{"formula": "rhombohedral S6 Sb3 Sc1", "sg": "R-3", "xc": "SevenNet-l3i5 (machine-learned potential)", "G_Hill [GPa]": 12.01, "Young's modulus (Voigt–Reuss–Hill average) [GPa]": 31.18, "stiffness matrix element C11 [GPa]": 35.85, "stiffness matrix element C12 [GPa]": 16.34, "stiffness matrix element C13 [GPa]": 20.34, "stiffness matrix element C33 [GPa]": 50.72}
{"formula": "orthorhombic As2 Ba1 Ca1 Sr1", "sg": "Cmc21", "xc": "PET-OMAD-S (machine-learned potential)", "G_Hill [GPa]": 17.47, "Young's modulus (Voigt–Reuss–Hill average) [GPa]": 44.04, "ν_H": 0.260, "polycrystalline longitudinal elastic wave velocity v_l [km s⁻¹]": 3.578, "isotropic aggregate V_S [km s⁻¹]": 2.037, "Debye temperature from elastic wave velocities [K]": 210.7}
{"formula": "tetragonal Al2 N3 Sc1", "sg": "I-4m2", "xc": "GGA-PBEsol", "G_Hill [GPa]": 70.13, "Young's modulus (Voigt–Reuss–Hill average) [GPa]": 186.1, "stiffness matrix element C11 [GPa]": 330.9, "stiffness matrix element C12 [GPa]": 55.55, "stiffness matrix element C13 [GPa]": 148.5}
{"formula": "GaSb3SeTe5", "sg": "Pm", "xc": "PET-OMat-S+D3(BJ) (machine-learned potential)", "remark": "doubtful: the cell is unstable against strain in DFT", "G_Hill [GPa]": 13.71, "Young's modulus (Voigt–Reuss–Hill average) [GPa]": 36.17, "ν_H": 0.319}
{"formula": "rhombohedral Ag1 La1 Te2", "sg": "R-3m", "xc": "PET-OMat-S+D3(BJ) (machine-learned potential)", "G_Hill [GPa]": 12.29, "Young's modulus (Voigt–Reuss–Hill average) [GPa]": 33.95, "stiffness matrix element C11 [GPa]": 78.02, "stiffness matrix element C12 [GPa]": 38.15, "stiffness matrix element C13 [GPa]": 37.41, "stiffness matrix element C33 [GPa]": 55.61}
{"formula": "NbW2B6", "sg": "R-3m", "xc": "PET-MAD-S 1.6 (machine-learned potential)", "G_Hill [GPa]": 136.7, "Young's modulus (Voigt–Reuss–Hill average) [GPa]": 341.0, "frequency of the highest optical mode at Γ in the computed cell [cm^-1]": 878.8, "ν_H": 0.248, "polycrystalline longitudinal elastic wave velocity v_l [km s⁻¹]": 6.130, "isotropic aggregate V_S [km s⁻¹]": 3.550}
{"formula": "rhombohedral Au1 Ba2 Br1 O2", "sg": "R-3m", "xc": "GGA-PBEsol", "G_Hill [GPa]": 13.89, "Young's modulus (Voigt–Reuss–Hill average) [GPa]": 37.82, "stiffness matrix element C11 [GPa]": 70.68, "stiffness matrix element C12 [GPa]": 40.85, "stiffness matrix element C13 [GPa]": 30.93}
{"formula": "HfTiCN", "sg": "Pmma", "measured": "HfTiCN (alloy, Fm-3m): Poisson's ratio 0.21 (sound velocity)", "xc": "PET-MAD-S 1.6 (machine-learned potential)", "G_Hill [GPa]": 151.0, "Young's modulus (Voigt–Reuss–Hill average) [GPa]": 374.9, "ν_H": 0.242, "polycrystalline longitudinal elastic wave velocity v_l [km s⁻¹]": 6.834, "isotropic aggregate V_S [km s⁻¹]": 3.988, "Debye temperature from elastic wave velocities [K]": 591.4}
{"formula": "cubic Mg1 Pd1 Te1", "sg": "F-43m", "xc": "PET-MAD-S 1.6 (machine-learned potential)", "G_Hill [GPa]": 28.36, "Young's modulus (Voigt–Reuss–Hill average) [GPa]": 75.65, "stiffness matrix element C11 [GPa]": 101.6, "stiffness matrix element C12 [GPa]": 62.88, "stiffness matrix element C44 [GPa]": 36.64, "ν_H": 0.334}
{"formula": "trigonal Cd1 O6 Se1 Zr1", "sg": "P312", "xc": "GGA-PBEsol", "G_Hill [GPa]": 40.77, "Young's modulus (Voigt–Reuss–Hill average) [GPa]": 109.9, "stiffness matrix element C11 [GPa]": 251.7, "stiffness matrix element C12 [GPa]": 148.8, "stiffness matrix element C13 [GPa]": 65.15}
{"formula": "tetragonal Au2 Cu4 Pt1", "sg": "I4/mmm", "xc": "MACE-MPA-0 (machine-learned potential)", "G_Hill [GPa]": 47.21, "Young's modulus (Voigt–Reuss–Hill average) [GPa]": 126.2, "stiffness matrix element C11 [GPa]": 198.3, "stiffness matrix element C12 [GPa]": 72.83, "stiffness matrix element C13 [GPa]": 113.8, "stiffness matrix element C33 [GPa]": 161.7}
{"formula": "Sr2AuSb", "sg": "Amm2", "xc": "PET-OMAD-S (machine-learned potential)", "G_Hill [GPa]": 21.01, "Young's modulus (Voigt–Reuss–Hill average) [GPa]": 53.82, "energy difference ΔE with respect to the Fm-3m phase [meV/atom]": 28.89, "ν_H": 0.281, "polycrystalline longitudinal elastic wave velocity v_l [km s⁻¹]": 3.214, "isotropic aggregate V_S [km s⁻¹]": 1.775}